orthorhombic gadolinium orthoferrite by GGA-PBE (remark: the highest of several in any direction) => longitudinal optical phonon frequency at the Γ point 528 1/cm
Sc<sub>5</sub>Sn<sub>3</sub> [P6<sub>3</sub>/mcm, No. 193] by r2SCANh => heat of formation -0.77 eV/atom
WCl4 [C2/m] by PET-OMat (a learned potential that was trained on PBE), at its own relaxed structure and not DFT's (remark: in space group P-1) => volume 29.4 Å3/atom
Cs<sub>2</sub>AgBiBr<sub>6</sub> double perovskite by r2SCAN+rVV10 => lattice parameter a 11.236 angstrom [measured: a = 11.271 Å]
orthorhombic CaCl<sub>2</sub> [Pnnm, No. 58] by revPBE+D3 => lattice parameter a 6.118 angstrom, cell parameter along the b axis 6.454 angstrom, cell length c 4.144 angstrom [measured: a = 6.261, b = 6.429, c = 4.167 Å (298 K, X-ray powder diffraction, on the paper's own axes)]
Sr(OH)<sub>2</sub> [Pnma, No. 62] by BLYP => volume 12.9 Å3/atom
AlVTe<sub>2</sub>O<sub>8</sub> [P2<sub>1</sub>/c, No. 14], using the r2SCAN-rVV10 relaxed structure by r2SCAN with spin-orbit coupling => calculated VBM–CBM gap 2.94 eV [measured: band gap = 2.9 eV (UV-vis diffuse reflectance)]
Mg2Pb [Fm-3m] by r2SCANh => polycrystalline shear modulus G 34.7 GPa, polycrystalline elastic modulus E 82.3 GPa, Poisson's ratio (polycrystalline average) 0.187, elastic constant C<sub>11</sub> 83.6 GPa, elastic constant C<sub>12</sub> 23.9 GPa, elastic constant C<sub>13</sub> 23.9 GPa [measured: shear modulus = 28.4 GPa (Voigt average from measured stiffnesses), Young's modulus = 68.2 GPa, Poisson's ratio = 0.21, C11 = 71.7 GPa, C12 = 22.1 GPa]
CrB-type ScSi by MS2 => heat of formation -0.78 eV/atom
RbOs<sub>2</sub>O<sub>6</sub> [Fd-3m, No. 227] by revTPSS => calculated VBM–CBM gap 0.00 eV [measured: band gap = 0 eV (a metal, no gap)]
KBiSe<sub>2</sub> [R-3m, No. 166], using the r2SCAN-rVV10 relaxed structure by CAM-B3LYP => calculated minimum direct band gap 4.43 eV [measured: KBiSe2 (alloy, Fm-3m): band gap = 0.84 eV (diffuse reflectance)]
IrS<sub>2</sub> [Pnma, No. 62] by HSEsol => volume 16.2 Å3/atom [measured: volume = 16.54 Å³/atom (diffraction)]
rhombohedral Bi<sub>2</sub>Te<sub>3</sub> by PBE+D3 => calculated minimum direct band gap 0.27 eV [measured: smallest direct gap = 0.18 eV]
IrO<sub>2</sub> [P4<sub>2</sub>/mnm, No. 136] by vdW-DF3-opt2 => heat of formation -0.97 eV/atom [measured: formation enthalpy = -242 kJ/mol (tetragonal)]
beta-Ge<sub>3</sub>N<sub>4</sub> by r²SCAN => lattice parameter a 8.057 angstrom, cell length c 3.086 angstrom [measured: a = 8.032 Å (powder diffraction)]
antifluorite Li<sub>2</sub>Se [Fm-3m, No. 225] by r²SCAN => calculated minimum direct band gap 4.08 eV